Calculated properties

We ran HSE06 on a (100) film of NbPd (about 9 Å thick (on the ordered crystal's own axes), with Hf for the outermost Nb) and found that its theoretical electronic band gap is 0.00 eV.
When In at the Sn position (In_Sn) in SnCdTl2Cl6 (R3) (sublattice concentration 1/4) is calculated with HSE06 (remark: doubtful: a missing or small moment may come from starting with too little spin, or none), the theoretical maximum gap around the Fermi energy is 1.759 eV and the theoretical HOMO-LUMO gap is 0.000 eV.
When Ga at the Ge position (Ga_Ge) (site 1 of 3) in Ge3Si2 (C2/c) (sublattice concentration 1/18) is calculated with r²SCAN, the cell length a is 5.554 Å, the b-axis length is 27.95 Å, the cell length c is 3.934 Å, the mean distance between the dopant and its 4 nearest neighbours is 2.414 Å and the change in average atomic volume is 0.111 %.
We ran MACE-MPA-0+D3(BJ) (machine-learned potential) on NaO (P-6m2) and found that its Voigt–Reuss–Hill shear modulus is 23.45 GPa, its VRH Young's modulus is 61.18 GPa, its elastic constant C11 is 97.78 GPa, its elastic constant C12 is 56.93 GPa, its elastic constant C13 is 11.83 GPa and its elastic constant C33 is 115.0 GPa.
We ran r2SCAN+rVV10 on WCoRh (Imm2) and found that its theoretical electronic band gap is 0.00 eV.
We ran LDA on ScPo (P63/mmc) and found that its volume is 26.5 A^3/atom. As measured, it has a volume of 26.50 Å³/atom (diffraction).
We ran vdW-DF-C09 on Br at the Se position (Br_Se) (next to 3 Mo and 1 Y) in Chevrel-phase Mo6YSe8 (sublattice concentration 1/16) and found that its N(E) within ~0.4 eV of E_F is 0.286 states/eV per atom.
We ran optB86b-vdW on Hf substituting for Ta in Ta2Mn3Ge (R-3m) (1 in 8) (remark: doubtful: it includes the strain energy of another functional's geometry) and found that its substitutional energy is -0.06 eV.
We ran PBEsol+DMFT on the Ni3Co8Fe (10-10) surface (P-31m) (7.4 Å thick film) and found that its maximum dynamically screened moment of a d shell in the paramagnetic state is 1.976 μB and its largest instantaneous d-electron local moment is 2.462 μB.
When an ultrathin sheet of Sn2GeS2Se4 (C2/m) (1L) is calculated with rVV10, the ionization potential is 6.06 eV.
When the ZnRh2Y2 (010) surface (C2/c) (10.6 Å thick film) is calculated with r²SCAN, the work function Φ is 3.29 eV.
We ran HSE06+D3 on an ultrathin sheet of NbS2Br2 (C2/m) (N = 2 layers) and found that its theoretical direct band gap is 2.593 eV.
When the (0001) surface of Sr3MnN3 (P63/m) (7.8 Å film) is calculated with PBEsol (remark: doubtful), the N(E) within ~0.2 eV of E_F is 0.607 states/eV per atom and the degree of spin polarisation around E_F is 50.50 %.
We ran HSE06 on a neutral Ti vacancy (V_Ti) (next to 3 Cu and 5 Ru) in CuRu3Ta2Ti2 (R3m) (32-atom supercell, referenced to the pure elements) (remark: doubtful: it includes the strain energy of another functional's geometry) and found that its energy of formation is 2.21 eV.
When the Cu3Ni (110) surface (P4/mmm) (3.5 Å thick film) is calculated with HSE06, the theoretical electronic band gap is 0.00 eV. Experimentally, bulk Cu0.75Ni0.25 (alloy, Fm-3m) has a band gap of 0 eV (metallic, no gap).
We ran r²SCAN on In2VTi3 (Amm2) (remark: doubtful) and found that its formation energy is -0.19 eV atom⁻¹.